Al4As3Sb (space group Cm) / DFT-LDA / lowest optical phonon frequency at Γ (imaginary shown as negative) 61.71 cm⁻¹
InGaAl2N4 (space group P3m1), +3% axial strain along [0001] at fixed cross-section / GGA-PBE / E(ε) − E(0) 11.24 meV/atom / uniaxial stress (+ tensile, − compressive) 9.846 GPa
ZrPt2Se6 (space group P-3m1), -2.4% biaxial strain in the (0001) plane / rev-vdW-DF2 / density of states within about 0.2 eV of the Fermi energy 0.147 states/eV per atom / E(ε) − E(0) 13.31 meV/atom / direction-averaged in-plane stress σ_ip (positive for tension) -3.968 GPa
D023 HfAl3 (space group I4/mmm), +1% uniaxial strain along [001] / DFT-LDA / density of states within about 0.2 eV of the Fermi energy 0.273 states/eV per atom
PdAu (space group R-3m), +0.8% biaxial strain in the (0001) plane / GGA-PBEsol / density of states within about 0.2 eV of the Fermi energy 0.660 states/eV per atom / ⟨v_F⟩ 5.020 10⁵ m/s / E(ε) − E(0) 1.649 meV/atom / direction-averaged in-plane stress σ_ip (positive for tension) 2.059 GPa
rocksalt RbBr, +3% biaxial strain parallel to (110), zero out-of-plane strain / r²SCAN / calculated band gap 4.5 eV; vs lab value: unstrained RbBr (rock salt, Fm-3m): band gap 7.2 eV (mostly low-temperature values)
K3ZnH5 (space group I4/mcm) / HSE06@PBE / calculated lowest direct bandgap 4.852 eV
tetradymite-type Sb2SeTe2 (space group R-3m), -0.8% isotropic strain within the (0001) plane / PET-OMat-S+D3(BJ) (machine-learned potential) / average volume per atom 30 Å³ per atom; vs lab value: unstrained Sb2SeTe2 (R-3m): volume 30.32 Å³/atom (302 K, diffraction)
InAs, ε_[111] = +0.75%, uniaxial / GFN1-xTB (tight binding) / E(ε) − E(0) 0.241 meV/atom / uniaxial stress (+ tensile, − compressive) 0.393 GPa
S (space group C2/m) / GGA-PBE (remark: doubtful) / average volume per atom 20 Å³ per atom; vs lab value: S (Fddd): volume 25.32 Å³/atom (diffraction)
Ta3NbN4O4 (space group Cm) / GGA-PBEsol / average volume per atom 13 Å³ per atom
Na4AgF3Br2 (space group Immm) / PET-MAD-S 1.6+D3(BJ) (machine-learned potential) / average volume per atom 18 Å³ per atom
Mg5CdO6 (space group C2/m), -0.75% isotropic strain within the (001) plane / GGA-PBE / electron effective mass 0.33 m_e
Al3P2As (space group P3m1), +4.5% shear deformation between [1-100] and [11-20] / SCAN / calculated lowest direct bandgap 2.653 eV
LiGa (space group Fd-3m) / GGA-PBE / average volume per atom 15 Å³ per atom; vs lab value: volume 14.54 Å³/atom (diffraction)
CoCu (space group P2/m) / r²SCAN (remark: doubtful: it includes the strain energy of another functional's geometry) / enthalpy of formation 0.1 eV atom⁻¹
La3AlO6 (space group Pm) / SevenNet-l3i5 (machine-learned potential) / G_VRH 48.37 GPa / polycrystalline Young's modulus (Hill) 128.5 GPa / Poisson's ratio ν_H in the Hill approximation 0.329 / polycrystalline longitudinal sound velocity 5.610 km/s / transverse elastic wave velocity in the polycrystal 2.833 km/s / elastic Debye temperature θ_D 384.6 K
defect pyrochlore AgTaO3, -2.4% isotropic strain within the (110) plane / GGA-PBE / average volume per atom 14 Å³ per atom; vs lab value: unstrained AgTaO3 (R3c): volume 12.10 Å³/atom (diffraction)
AgCu7O4 (space group P2/m) / GGA-PBEsol / average volume per atom 13 Å³ per atom
CuGaSiO4 (space group C2/m) / r²SCAN / average volume per atom 10 Å³ per atom
GeSi3O8 (space group P2/m), -1% isotropic strain within the (010) plane / GGA-PBEsol / directionally averaged hole effective mass (harmonic mean) 1.219 m_e / E(ε) − E(0) 2.562 meV/atom / direction-averaged in-plane stress σ_ip (positive for tension) -5.085 GPa
MgZnO2 (space group P-4m2), -0.75% isotropic strain within the (001) plane / r²SCAN / low-frequency dielectric constant 7
FeCo2NiB4 (space group Amm2), +2.4% uniaxial strain along [001] / r²SCAN / density of states within about 0.2 eV of the Fermi energy 0.410 states/eV per atom / spin polarisation of the electronic states near the Fermi level 7.93 % / maximum atom-resolved spin moment 1.326 Bohr magnetons / E(ε) − E(0) 5.528 meV/atom / uniaxial stress (+ tensile, − compressive) 9.173 GPa
2H-SiC (space group P63mc), +2.25% shear strain between [1-100] and [0001] / HSE06@PBE / calculated band gap 3.2 eV; vs lab value: unstrained SiC (2H, P63mc): band gap 3.2 eV
CrOBr, sheet, in-plane ε_xx = ε_yy = -3% / GGA-PBEsol / E_vac − E_CBM 4.5 eV
PtS (space group P42/mmc), +1.8% shear deformation between [110] and [001] / GFN1-xTB (tight binding) (remark: doubtful: it relaxed to a cell whose proportions differ from the given one's by over 8%) / E(ε) − E(0) 0.321 meV/atom / τ 0.312 GPa
CoFe2O4 (space group Fd-3m), at 10 GPa / DFT-LDA / density of states within about 0.4 eV of the Fermi energy 0.892 states/eV per atom / spin polarisation of the electronic states near the Fermi level -83.19 % / maximum atom-resolved spin moment 2.062 Bohr magnetons
In2GaAlO6 (space group P-6m2), +2.25% axial strain along [0001] at fixed cross-section / GGA-PBE / E(ε) − E(0) 4.890 meV/atom / uniaxial stress (+ tensile, − compressive) 5.785 GPa
W2MoN3 (space group P3m1), -2% biaxial strain in the (0001) plane / GGA-PBE / cell parameter a 2.872 Å / c 19.45 Å / theoretical density 12.09 g/cm3 / mean nearest-neighbour distance 2.007 Å / minimum first-shell distance around Mo 1.990 Å / longest Mo–X distance (X = first-shell neighbor) 2.054 Å
InB3N4 (space group P-43m) / GGA-PBEsol / G_VRH 150.9 GPa / polycrystalline Young's modulus (Hill) 383.2 GPa / elastic modulus C11 457.3 GPa / elastic modulus C12 187.7 GPa / elastic modulus C44 162.7 GPa
Au3In3N2Sb2 (space group P4mm), external pressure of 1 GPa / GGA-PBEsol / density of states within about 0.2 eV of the Fermi energy 0.414 states/eV per atom
GeSi2O6 (space group C2), ε_[100] = -2%, uniaxial / GGA-PBEsol / calculated lowest direct bandgap 4.525 eV